Simulation summary

| formula | symmetry | case | method | remark | result | measured |
|---|---|---|---|---|---|---|
| ordered CdS0.2Te0.8 | No. 82 | - | PET-OMat-S (machine-learned potential) | without LO-TO splitting | highest zone-center phonon 235 cm⁻¹ | - |
| MgIn2S4 (magnesium indium sulfide) | No. 111 | - | r²SCAN | doubtful | hole mass (harmonic mean over directions) 0.630 m_e | - |
| AlCuIr2 | No. 225 | - | PET-OMat-S (machine-learned potential) | - | bulk modulus 225 GPa | - |
| PtTiZr | No. 129 | - | GGA-PBEsol | without LO-TO splitting | highest zone-center phonon 299 cm⁻¹ | - |
| GaLaPd2 | No. 166 | - | HSE | - | lowest optical phonon at the zone centre (negative if imaginary) 85.03 cm⁻¹ | - |
| CrNaS4Ti | No. 8 | - | HSE | - | magnetic moment 0.43 μB per atom | - |
| laitakarite (Bi4Se3) | - | +3% biaxial strain parallel to (0001) | LDA | - | volume 29.8 Å³ per atom | unstrained Bi4Se3 (R-3m): volume = 30.08 Å³/atom (diffraction) |
| Mg2Si2PSbAs2 | C2 | -3% biaxial strain in the (001) plane | vdW-DF3-opt1 | - | volume 23.3 Å³ per atom | - |
| CdGeN2 | I-42d | +0.8% biaxial strain in the (001) plane | DD-r²SCANH | - | calculated band gap 2.09 eV | - |
| GaMgPd2 | No. 123 | - | r²SCAN+rVV10 | doubtful | mean Fermi velocity 7.932 10⁵ m/s | - |
| Sr2MgWO6 | P-1 | - | PET-OMAD-S (machine-learned potential) | - | volume 12.3 Å³ per atom | - |
| Ag3Mg2Sn | No. 12 | - | GGA-PBEsol | - | density 7.313 g/cm³; mean distance from Ag to its 8 nearest neighbours 2.895 Å | - |
| Ga2SbB2P5 | Cm | - | WC+SOC | doubtful: the gap is so narrow that the bands may be crossed or inverted | calculated smallest direct gap 0.300 eV | - |
| CaMgAu2Al | F222 | - | GGA-PBEsol | - | calculated band gap 0.00 eV | - |
| Al3Cu3NbTa | No. 99 | ε_biax = +3% in the (001) plane, all other strains zero | rev-vdW-DF2 | - | density of states within about 0.2 eV of the Fermi level 0.543 states/eV per atom | - |
| PtRh3 | No. 221 | - | r²SCAN | - | phonon-limited resistivity at 300 K 5.8 μΩ cm | - |